First-principles data

Compound & Symmetry & System & Theory & Remark & Result & lab value \\
\hline
1T-platinum ditelluride & - & - & MS2 & - & DOS within ~0.2 eV of E_F 0.417 states/eV per atom & - \\
ordered Sn0.5Si0.5O2 & P2 & - & MACE-MPA-0 (machine-learned potential) & without LO-TO splitting & highest-frequency Γ mode without LO–TO splitting 1002 cm^-1 & - \\
cubic perovskite KZnF3 & Pm-3m & - & r²SCAN+D4 & - & calculated smallest direct gap 6.610 eV & - \\
Ga5AlP3As3 & Pm & +2.4% biaxial strain in the (010) plane & PBE & - & volume per atom 23.0 Å^3/atom & - \\
strontium lanthanum gallate & I4mm & +0.5% biaxial strain in the (110) plane & HSE06@PBE & - & calculated smallest direct gap 5.434 eV & - \\
Pb4NF4Cl & Cm & - & rVV10 & - & ΔH_f -1.48 eV atom⁻¹ & - \\
ordered Si0.625Ge0.375 & P-43m & - & SevenNet-0 (machine-learned potential) & - & frequency of the lowest Γ-point optical mode (negative values denote imaginary frequencies) 118.0 cm^-1 & - \\
ordered Ga0.5Al1.5O3 & R-3 & R-3 order with 12% unlike pairs & HSE06@PBE & - & calculated band gap 6.71 eV & Ga0.5Al1.5O3 (alloy, R-3c): band gap = 7.88 eV (film, XPS energy-loss onset) \\
MgCdW2O8 (magnesium cadmium tungsten oxide) & P2 & - & PET-OMat-S (machine-learned potential) & without LO-TO splitting & highest-frequency Γ mode without LO–TO splitting 845 cm^-1 & - \\
ZrSi7C8 & P3m1 & - & PBEsol & - & conduction-band effective mass 0.32 m_e & - \\
GeInSbSe4 & - & two-dimensional structure & PBE & - & average nearest-neighbor distance 2.717 Å; out-of-plane distance between the outermost atoms 10.11 Å; unit-cell edge length a 4.012 Å; lattice parameter b 7.008 Å; ⟨d_NN⟩ (In site, 6-fold coordination) 2.837 Å & - \\
Ba2PCl & R-3m & +1.6% uniaxial strain along [11-20] & PBEsol & - & frequency of the lowest Γ-point optical mode (negative values denote imaginary frequencies) 73.39 cm^-1 & - \\